DFT results

- Co3Mn2Si in P63/mmc, #194, with the lattice vectors of Ti2Co3Si: rMS-RPBEl density of states within about 0.4 eV of the Fermi energy 0.884 states/eV per atom, degree of spin polarisation around E_F -48.15 %, maximum local spin moment 3.669 μB
- Hg3Be4S3Te4 in R3m: MGGAC density of states within about 0.4 eV of the Fermi energy 0.047 states/eV per atom
- AgCaMgSr in P21/m, #11: HSE06 density of states within about 0.4 eV of the Fermi energy 0.567 states/eV per atom
- Fe5CoAl2 in Pbam: r2SCAN density of states within about 0.4 eV of the Fermi energy 0.520 states/eV per atom, degree of spin polarisation around E_F -35.71 %, maximum local spin moment 2.812 μB
- Ni2Pd7SbSn2 in P-3m1, #164: LAK density of states within about 0.4 eV of the Fermi energy 0.481 states/eV per atom
- Co20Cu2FeMn in Amm2, #38: r2SCAN density of states within about 0.4 eV of the Fermi energy 0.711 states/eV per atom, degree of spin polarisation around E_F -62.40 %, maximum local spin moment 3.393 μB
- C7H6N2S8 in C2: MS-B86bl (remark: doubtful: a missing or small moment may come from starting with too little spin, or none) density of states within about 0.4 eV of the Fermi energy 0.118 states/eV per atom
- MnRh2WO8 in Cmmm, -3.6% biaxial strain in the (100) plane, other dimensions held: r2SCAN density of states within about 0.4 eV of the Fermi energy 0.298 states/eV per atom, degree of spin polarisation around E_F 14.39 %, maximum local spin moment 2.813 μB, ΔE vs. the undeformed cell 59.30 meV per atom, mean in-plane stress (negative in compression) -27.34 GPa
- Al6Fe5 in Immm, #71, under biaxial strain of -0.5% in the (010) plane: r2SCAN density of states within about 0.4 eV of the Fermi energy 0.647 states/eV per atom, degree of spin polarisation around E_F -40.80 %, maximum local spin moment 2.179 μB
- AlTi6W5 in Immm, #71, -3% strain applied along the [100] axis: r2SCAN density of states within about 0.4 eV of the Fermi energy 1.110 states/eV per atom, ΔE vs. the undeformed cell 7.634 meV per atom, σ (uniaxial, tension positive) -3.812 GPa
- Be3CdCu3S7 in R3m: PBEsol density of states within about 0.4 eV of the Fermi energy 0.431 states/eV per atom
- Bi2S4Sb in Imma, #74, -1% strain applied along the [100] axis: BEEF-vdW density of states within about 0.4 eV of the Fermi energy 0.332 states/eV per atom
- Fe3GeTe2 in P63/mmc: optB88-vdW density of states within about 0.4 eV of the Fermi energy 0.848 states/eV per atom, degree of spin polarisation around E_F -22.78 %, maximum local spin moment 2.426 μB; vs measured: ordered moment 1.625 μB (for Fe, saturation moment per Fe at 0 K)
- CrO4Pd in Cmmm, #65, parallel magnetic moments: r2SCAN density of states within about 0.4 eV of the Fermi energy 0.344 states/eV per atom, degree of spin polarisation around E_F 83.48 %, maximum local spin moment 2.135 μB
- CrMoSi2C4 in P3m1, on the lattice of NbMoSi2C4: PBEsol density of states within about 0.4 eV of the Fermi energy 0.345 states/eV per atom, degree of spin polarisation around E_F 23.19 %, maximum local spin moment 1.940 μB
- C2CdHf3 in P63/mmc, #194, ε_biax = +2.4% in the (11-20) plane, all other strains zero: PBEsol density of states within about 0.4 eV of the Fermi energy 0.404 states/eV per atom, ΔE vs. the undeformed cell 18.32 meV per atom, mean in-plane stress (negative in compression) 7.498 GPa
- Ge2Rh2U in I4/mmm, #139, +1.6% strain applied along the [100] axis: HSE06 density of states within about 0.4 eV of the Fermi energy 0.322 states/eV per atom, maximum local spin moment 2.365 μB
- S2Ta in P21/c, #14: LDA density of states within about 0.4 eV of the Fermi energy 0.412 states/eV per atom
- Co3Si in Pm-3m, spins alternating (111) planes: r2SCAN density of states within about 0.4 eV of the Fermi energy 0.872 states/eV per atom, maximum local spin moment 1.450 μB, energy relative to the ferromagnetically initialized state 56.14 meV per Co atom
- AgLa4S7 in C2/m, #12, under biaxial strain of +1.2% in the (010) plane: r2SCAN (remark: doubtful: a missing or small moment may come from starting with too little spin, or none) density of states within about 0.4 eV of the Fermi energy 0.058 states/eV per atom
- In2Ru in P4/mmm, #123: HSE06 density of states within about 0.4 eV of the Fermi energy 0.341 states/eV per atom, VRH shear modulus G 63.30 GPa, Hill-averaged Young's modulus 161.4 GPa, Poisson's ratio (Hill) 0.275, longitudinal acoustic velocity (polycrystalline average) 4.823 km/s, transverse sound velocity v_t of the polycrystalline aggregate 2.688 km/s
- Ti3Pd13 in P-6m2: r2SCAN density of states within about 0.4 eV of the Fermi energy 0.693 states/eV per atom
- NiPtW2 in Pmmm, #47: HSE06 density of states within about 0.4 eV of the Fermi energy 0.512 states/eV per atom
- NiPtSi4Zr2 in Cmc21, #36: PBEsol density of states within about 0.4 eV of the Fermi energy 0.483 states/eV per atom
- FePtSe4 in P21/c: PBEsol (remark: doubtful) density of states within about 0.4 eV of the Fermi energy 0.681 states/eV per atom, VRH shear modulus G 65.00 GPa, Hill-averaged Young's modulus 167.8 GPa, Poisson's ratio (Hill) 0.291, longitudinal acoustic velocity (polycrystalline average) 4.918 km/s, transverse sound velocity v_t of the polycrystalline aggregate 2.671 km/s
- Mo3NbSe7Te in P3m1, #156: GFN1-xTB (tight binding) density of states within about 0.4 eV of the Fermi energy 0.390 states/eV per atom
- C2MoN4RuTa4 in Cm, #8, under biaxial strain of +0.5% in the (001) plane: optPBE-vdW density of states within about 0.4 eV of the Fermi energy 0.448 states/eV per atom, ΔE vs. the undeformed cell 0.668 meV per atom, mean in-plane stress (negative in compression) 2.045 GPa
- W2AuSe4 in Fd-3m: LDA density of states within about 0.4 eV of the Fermi energy 1.004 states/eV per atom
- Cu2GeTe3 in Cm, Imm2 order: PBEsol density of states within about 0.4 eV of the Fermi energy 0.239 states/eV per atom
- La4PdPt3Si4 in P1, C2 order: r2SCAN-L density of states within about 0.4 eV of the Fermi energy 0.641 states/eV per atom
- As8InPbSi2Zn4 in Amm2, #38, uniaxial ε_[010] = +2%, ε_⊥ = 0: PBEsol density of states within about 0.4 eV of the Fermi energy 0.312 states/eV per atom, ΔE vs. the undeformed cell 2.641 meV per atom, σ (uniaxial, tension positive) 2.021 GPa
- Al6Fe8GaIn in Fmmm, #69, non-spin-polarized: PBEsol density of states within about 0.4 eV of the Fermi energy 1.430 states/eV per atom, E − E_FM (reference started ferromagnetic) 38.42 meV per Fe atom